Simulation summary

When tetragonal In2O3 (indium oxide) (P-4m2, No. 115) is calculated with GGA-PBEsol, the lowest optical phonon at the zone centre (negative if imaginary) is -75.18 cm⁻¹.
When 15R-zinc sulfide (R3m, No. 160) is calculated with LDA, the calculated smallest direct gap is 2.087 eV. Experiment gives ZnS (zincblende, F-43m) a band gap of 3.68 eV (300 K).
We ran PET-MAD-S 1.6 (machine-learned potential) on cubic perovskite sodium magnesium fluoride and found that its formation energy is -3.49 eV per atom. When NaMgF3 (Pnma) is measured, the formation enthalpy is -1702 kJ/mol (powder, 298 K, precipitation calorimetry).
When trigonal ZnCoO2 (P3m1, No. 156) (P3m1 order with 50% unlike pairs) is calculated with GGA-PBE (remark: doubtful: it includes the strain energy of another functional's geometry), the energy relative to the P3m1 order with 33% unlike pairs is 4.821 meV/atom.
When orthorhombic TiZrPbCaO6 (Aem2, No. 39) is calculated with LDA (remark: doubtful), the hole mass (harmonic mean over directions) is 3.063 m_e.
When TaW2Mo2C5 (P3m1) (at 1.5 GPa) is calculated with GGA-PBE, the volume is 10.6 Å³ per atom.
We ran LDA on rhombohedral GaInSc2O6 (R3, No. 146) (-1.5% uniaxial strain along [1-100]) (remark: doubtful) and found that its hole mass (harmonic mean over directions) is 1.679 m_e.
We ran vdW-DF-cx on tetragonal ZnSnTe2 (P4mm, No. 99) (remark: without LO-TO splitting) and found that its highest zone-center phonon frequency is 178 cm⁻¹.
We ran r²SCAN on tetragonal LaCeSb2Te2 (P4mm, No. 99) (-1.5% uniaxial strain along [100]) (remark: doubtful) and found that its density of states within about 0.2 eV of the Fermi level is 0.864 states/eV per atom and its spin polarisation near the Fermi level is 77.96 %.
We ran GGA-PBEsol on hexagonal Ga5Ba (P6/mmm, No. 191) and found that its volume is 22.0 Å³ per atom.
When tetragonal Cu2Mg3O4Cl2 (I4/mmm, No. 139) (at 6 GPa) is calculated with LDA, the density of states within about 0.4 eV of the Fermi level is 0.144 states/eV per atom.
We ran LDA on orthorhombic Zr2PbCaO6 (Pmm2, No. 25) and found that its density is 6.300 g/cm³, its lattice constant b is 8.091 Å, its lattice constant c is 4.255 Å and its mean distance from the Ca site to its 12 nearest neighbours is 2.844 Å.
When orthorhombic AlPdTiAs (Pmn2_1, No. 31) (+1.6% uniaxial strain along [010]) is calculated with GGA-PBE, the calculated band gap is 0.00 eV.
When 2H delafossite copper aluminum oxide (-3% uniaxial strain along [0001]) is calculated with GGA-PBEsol (remark: without LO-TO splitting), the highest zone-center phonon frequency is 858 cm⁻¹. In the lab, unstrained CuAlO2 (delafossite, R-3m) shows a highest zone-centre phonon of 767 cm⁻¹ (powder, Raman spectroscopy).
We ran GGA-PBE on zinc-blende indium arsenide (-1% uniaxial strain along [111]) and found that its energy relative to the unstrained cell is 0.678 meV/atom and its uniaxial stress, positive in tension is -0.763 GPa.
We ran rSCAN on HfNbGe2Si2 (C2) (remark: doubtful: it includes the strain energy of another functional's geometry) and found that its formation energy is -0.42 eV per atom.
When orthorhombic PtFe2MnB2 (Cmm2, No. 35) is calculated with SevenNet-l3i5 (machine-learned potential) (remark: without LO-TO splitting), the highest zone-center phonon frequency is 597 cm⁻¹.
When tetragonal AuO2 (gold dioxide) (P4_2/mnm, No. 136) is calculated with MACE-MPA-0 (machine-learned potential), the lowest optical phonon at the zone centre (negative if imaginary) is -44.79 cm⁻¹.
We ran rev-vdW-DF2 on trigonal Pb3P2As4Cl4 (P3m1, No. 156) and found that its calculated band gap is 0.00 eV.
When InGa2AlO6 (R3) (-2.4% biaxial strain in the (0001) plane) is calculated with LDA, the calculated smallest direct gap is 3.031 eV.
When titanium dioxide(B) (C2/m, No. 12) (-1% biaxial strain in the (001) plane) is calculated with SevenNet-0 (machine-learned potential), the volume is 12.1 Å³ per atom. In experiments on unstrained TiO2 (P42/mnm), the volume is 10.41 Å³/atom (diffraction).
We ran GGA-PBEsol on orthorhombic Al6ZnPd (Pmmm, No. 47) (-3% uniaxial strain along [100]) and found that its calculated band gap is 0.00 eV.
We ran GGA-PBE on cubic C (carbon) (Fd-3m, No. 227) and found that its volume is 5.7 Å³ per atom. Measurements on C (Fd-3m) find a volume of 5.67 Å³/atom (303 K, diffraction).
When HgSnSTe (R3m) is calculated with WC, the density of states within about 0.2 eV of the Fermi level is 0.413 states/eV per atom and the mean Fermi velocity is 6.511 10⁵ m/s.